Computed values

Task: estimate the vdW-DF-cx result for CrB in Cmcm.
Answer: E_form -0.5 eV atom⁻¹
Experimentally, CrB (Cmcm) has a formation enthalpy of -75.31 kJ/mol (298 K).

Task: estimate the optB88-vdW result for phenakite-type BeLi2F4.
Answer: E_form -3.3 eV atom⁻¹
When BeLi2F4 (R-3) is measured, the formation enthalpy is -544.18 kcal/mol (298 K).

Q: What does PBE0 give for chalcopyrite AlAgTe2?
A: The E_form is -0.5 eV atom⁻¹.

Q: What does r2SCAN+D4 give for D022 Pd3Ta?
A: The E_form is -0.5 eV atom⁻¹.
In experiments on it, the formation enthalpy is -144.4 kJ/mol (direct synthesis calorimetry at 1473 K).

Q: What does BEEF-vdW give for zinc-blende ZnSe in F-43m?
A: The E_form is -0.7 eV atom⁻¹.
In experiments on ZnSe (F-43m), the formation enthalpy is -163 kJ/mol, or -0.8447 eV/atom (298 K).

Task: estimate the BLYP result for chalcopyrite AgGaS2 in I-42d.
Answer: E_form -0.6 eV atom⁻¹
Experiment gives it a formation enthalpy of -302.8 kJ/mol (298 K, EMF).

Task: estimate the vdW-DF3-opt2 result for CsCl-type OsTi.
Answer: E_form -0.7 eV atom⁻¹

Q: What does PBE+D3 give for hexagonal InYO3 in P63cm, hexagonal?
A: The E_form is -2.6 eV atom⁻¹.

Task: estimate the optB86b-vdW result for α-V2O5 in Pmmn.
Answer: E_form -2.4 eV atom⁻¹
As measured, it has a formation enthalpy of -370.6 kcal/mol (298.15 K).

Q: What does LAK give for orthorhombic manganese boride (Mn3B4) in Immm, orthorhombic?
A: The E_form is -0.3 eV atom⁻¹.
Experiment gives it a formation enthalpy of -236.4 kJ/mol (orthorhombic, 298 K).

Task: estimate the r2SCANh result for rhombohedral scandium chloride (ScCl3) in R-3, rhombohedral.
Answer: E_form -2.5 eV atom⁻¹
Experimentally, ScCl3 (R-3) has a formation enthalpy of -925.1 kJ/mol (298 K).

Task: estimate the DFT (PBE) result for perovskite ScNdO3.
Answer: E_form -3.5 eV atom⁻¹

Q: What does revPBE+D3 give for Heusler Mn2VGa in Fm-3m?
A: The E_form is -0.3 eV atom⁻¹.

Task: estimate the PBE0 result for monoclinic CrNaSi2O6 in C2/c, monoclinic.
Answer: E_form -2.7 eV atom⁻¹

Task: estimate the MS2 result for hexagonal GeO2.
Answer: E_form -1.7 eV atom⁻¹
When GeO2 (P3121) is measured, the formation enthalpy is -550 kJ/mol (298 K, thermochemical tables).

Task: estimate the vdW-DF-cx result for A15 AlNb3.
Answer: E_form -0.2 eV atom⁻¹
As measured, AlNb3 (Pm-3n) has a formation enthalpy of -77 kJ/mol (powder, 298 K, Knudsen effusion vapour pressure).

Task: estimate the rVV10 result for trigonal chromium nitride (Cr2N) in P-31m, trigonal.
Answer: E_form -0.4 eV atom⁻¹
When Cr2N (P-31m) is measured, the formation enthalpy is -30.5 kcal/mol (298 K).

Task: estimate the PET-OMATPES (a learned potential that was trained on r2SCAN), at its own relaxed structure and not DFT's result for monoclinic manganese tungsten oxide (MnWO4) in P2/c, monoclinic.
Answer: E_form -2.3 eV atom⁻¹
In the lab, MnWO4 (P2/c) shows a formation enthalpy of -315.52 kcal/mol, or -2.2804 eV/atom (298 K, derived using literature thermochemical data, hydrogen reduction equilibrium).

Q: What does r2SCAN+rVV10 give for tetragonal rubidium tin bromide (RbSn2Br5) in I4/mcm, tetragonal?
A: The E_form is -1.2 eV atom⁻¹.

Task: estimate the DFT (PBE) result for tetragonal barium manganese arsenide (BaMn2As2) in I4/mmm, tetragonal.
Answer: E_form -0.7 eV atom⁻¹

Q: What does r2SCANh give for Rb3Nb2AsSe11 in Cc?
A: The E_form is -0.9 eV atom⁻¹.

Q: What does PET-OMat (a learned potential that was trained on PBE), at its own relaxed structure and not DFT's give for orthorhombic titanium boride (TiB) in Pnma, orthorhombic?
A: The E_form is -0.8 eV atom⁻¹.
In the lab, TiB (Pnma) shows a formation enthalpy of -160.25 kJ/mol (298 K).

Q: What does optB86b-vdW give for orthorhombic cesium magnesium tin selenide (Cs2MgSn3Se8) in P212121, orthorhombic?
A: The E_form is -0.8 eV atom⁻¹.

Q: What does r2SCANh give for orthorhombic ytterbium chloride (YbCl2) in Pbca, orthorhombic?
A: The E_form is -2.7 eV atom⁻¹.
In experiments on it, the formation enthalpy is -191.1 kcal/mol (298 K).